Ba2AgBi (Fm-3m) / r²SCAN+rVV10 / computed band gap: 0.27 eV
aluminum perrhenate (R3c) / r²SCANh / computed band gap: 5.48 eV
Te2SO7 (Pmn21) / an optimally tuned hybrid with spin-orbit coupling / computed band gap: 5.49 eV
magnesium boron nitride (P4/mmm) / DFT-HSE06 / computed band gap: 1.26 eV
RbK2Na6Bi3 (P-3m1) / DFT-HSE06 (remark: without spin-orbit coupling) / computed band gap: 0.52 eV
KHg2NbMo2Te2Se4 (Cmcm) / DFT-HSE06 / computed band gap: 0.99 eV
iron diarsenide (Pnnm) / DFT-HSE06 / computed band gap: 1.31 eV [experimental value: band gap 0.2 eV (marcasite, single crystal, electrical resistivity)]
BePtO3 (R-3c) / DFT-r2SCAN / computed band gap: 1.30 eV
Ca2AlSbO6 (P21/c) / DFT-HSE06 / computed band gap: 5.14 eV
Cs2HgSnTe4 (Fddd) / an optimally tuned hybrid with spin-orbit coupling / computed band gap: 1.67 eV
BiSb3O6 (P21) / DFT-HSE06 / computed band gap: 2.91 eV
CsIr5S8 (C2/m) / DFT-HSE06 / computed band gap: 1.72 eV
tetragonal perovskite TiSnO3 (P4mm) / DFT-HSE06 / computed band gap: 2.13 eV [experimental value: TiSnO3 (R-3): band gap 1.82 eV (powder, diffuse reflectance)]
Ge3W4S11 (P-3) / DFT-HSE06 / computed band gap: 0.94 eV
zinc orthovanadate (R-3m) / DFT-HSE06 / computed band gap: 4.52 eV [experimental value: Zn3V2O8 (Cmce): band gap 2.96 eV (powder, UV-vis absorption edge with integrating sphere)]
Ge5Te6 (Cc) / DFT-HSE06 / computed band gap: 0.59 eV
BeO (P63mc) / DFT-HSE06 / computed band gap: 9.55 eV [experimental value: BeO (wurtzite, P63mc): band gap 10.6 eV]
LiGaWMo2O8 (Cm) / DFT-HSE06 / computed band gap: 2.55 eV
Cs4Ba3Bi(CO3)4SeF3 (Pmm2) / DFT-HSE06 / computed band gap: 1.47 eV
Ga4Al2Sb5As (P3m1) / DFT-HSE06 / computed band gap: 0.58 eV
ordered Mg0.5Hg0.25Zn0.25Se (I-42m) / DFT-HSE06 / computed band gap: 2.13 eV
YSbO3 (Pnma) / DFT-HSE06 / computed band gap: 3.44 eV
Ti3Co3BeB2 (P-62m) / DFT-PBEsol / computed band gap: 0.00 eV
Ba2CdNbO6 (Fm-3m) / DFT-r2SCAN / computed band gap: 0.00 eV